Computed values

Calculations on monoclinic gold silver antimonide (AuAg2Sb4) in C2/m with PET-OMAD-S (machine-learned potential) yield a bulk modulus B0 of 74 GPa. Calculations on Sn3Si5 in Pmm2 with PET-OMAD-S (machine-learned potential) yield a bulk modulus B0 of 64 GPa. With HSE06 hybrid DFT, we obtain for tetragonal uranium copper phosphide (UCuP2) in P4/nmm a calculated Eg of 0.00 eV. With DFT-LDA, we obtain for KBaP in F-43m (+1.2% biaxial strain in the (110) plane) an E(ε) − E(0) of 1.422 meV/atom and an average in-plane normal stress (+ tensile, − compressive) of 0.550 GPa. Calculations on cubic MnIr2Sn intermetallic in Fm-3m with PBEsol+SOC yield a magnetic moment per atom of 1.19 μB/atom. Calculations on monoclinic BaSbAs in P2_1/m (-1% strain applied along the [001] axis) with OFR2 (remark: doubtful) yield a DOS near EF (about ±0.2 eV) of 0.317 states/eV per atom. With DFT (PBEsol), we obtain for tetragonal W5Ta intermetallic in P4/mmm a volume per atom of 16.0 Å³ per atom. Calculations on La8P4Se2S in C2/m (-0.8% uniaxial strain along [010]) with r2SCAN meta-GGA yield a maximum first-shell bond length around lanthanum of 3.044 Å and a ⟨ε⊥⟩ of 0.118 %. With r2SCAN meta-GGA, we obtain for tetragonal Ba2AlBi5 intermetallic in I4mm a stiffness matrix element C33 of 31.74 GPa, a stiffness matrix element C44 of 16.91 GPa, a Voigt-Reuss-Hill Poisson ratio ν_VRH of 0.333, a longitudinal acoustic velocity (polycrystalline average) of 2.323 km s⁻¹, a transverse wave speed cT in a polycrystalline solid of 1.162 km s⁻¹ and an elastic Debye temperature θD of 119.4 K. With DFT (PBEsol), we obtain for tetragonal samarium cobalt silicide (SmCoSi) in P4/nmm (at a pressure of 6 GPa) a magnetic moment per atom of 1.98 μB/atom. With SOGGA, we obtain for monoclinic niobium vanadium boride (NbVB6) in Cm (in the unit cell of MnVB6) a DOS near EF (about ±0.2 eV) of 0.153 states/eV per atom. Calculations on trigonal Pt3SSe5 in P31m with r²SCAN+D3(BJ) yield a G_VRH of 30.68 GPa, a Hill-averaged Young's modulus of 75.17 GPa, a stiffness matrix element C11 of 184.6 GPa, a stiffness matrix element C12 of 58.52 GPa, a stiffness matrix element C13 of 29.23 GPa and a stiffness matrix element C33 of 22.22 GPa. Calculations on C16H24B2P2 in P-1 with GLLB-SC yield an effective mass of electrons of 2.53 mₑ. With DFT-LDA, we obtain for Al3P2As in P3m1 (remark: without LO-TO splitting) a highest optical phonon frequency at Γ of 440 1/cm. Calculations on NbW2MoS8 in Pmm2 with rev-vdW-DF2 yield a ΔHf of -1.04 eV/atom. Calculations on orthorhombic CO2 (carbon dioxide) in Pbcn (at a pressure of 8 GPa) with rVV10 (remark: without LO-TO splitting) yield a highest optical phonon frequency at Γ of 2343 1/cm. As measured, CO2 (alpha-CO2 (cubic), Pa-3) has a highest zone-centre phonon of 2344 cm⁻¹ (film, 65 K, infrared transmission spectroscopy). With r2SCAN meta-GGA, we obtain for Y2ZrO3 in P-3m1 a DOS near EF (about ±0.2 eV) of 0.382 states/eV per atom. Calculations on URh2Ge2 in P4/nmm with DFT-LDA (remark: not the ground state; doubtful: it includes the strain energy of another functional's geometry) yield a ΔHf of -0.47 eV/atom. With r2SCAN meta-GGA, we obtain for Co6AgCu in C2/m (remark: doubtful: it includes the strain energy of another functional's geometry) a ΔHf of 0.22 eV/atom. With DFT (PBEsol), we obtain for monoclinic Mn3Cu5 intermetallic in P2/m a DOS near EF (about ±0.4 eV) of 0.788 states/eV per atom, a G_VRH of 63.00 GPa, a Hill-averaged Young's modulus of 164.5 GPa, a maximum site-projected spin moment of 3.233 μB, a Voigt-Reuss-Hill Poisson ratio ν_VRH of 0.306 and a longitudinal acoustic velocity (polycrystalline average) of 5.143 km s⁻¹. Calculations on monoclinic lead cadmium zinc selenide (Pb2CdZnSe4) in Pm (at a pressure of 0.5 GPa) with HSE06 hybrid DFT yield a lattice parameter a of 6.576 Å, a lattice parameter b of 4.197 Å, a c-axis length of 9.113 Å, a density of 5.996 g/cm3, a ⟨dNN⟩ of 2.607 Å and a smallest first-neighbour distance of zinc of 2.481 Å. Calculations on tetragonal AuSn2Bi intermetallic in P4/mmm with DFT (PBEsol) yield a density of 10.78 g/cm3, a ⟨dNN⟩ of 3.104 Å, a lattice parameter a of 3.453 Å, a c-axis length of 8.311 Å and a shortest distance between gold and a neighbouring atom of 2.991 Å. Calculations on Hf2Si in I4/mcm (-1.5% uniaxial strain along [100]) with OFR2 yield a DOS near EF (about ±0.2 eV) of 0.400 states/eV per atom, an E(ε) − E(0) of 3.130 meV/atom and a σ (uniaxial, tension positive) of -3.525 GPa. With r2SCAN meta-GGA, we obtain for monoclinic silver carbonate (uniaxial strain ∥ [100]: +1.5%, transverse dimensions constant) an E(ε) − E(0) of 0.264 meV/atom and a σ (uniaxial, tension positive) of 0.872 GPa.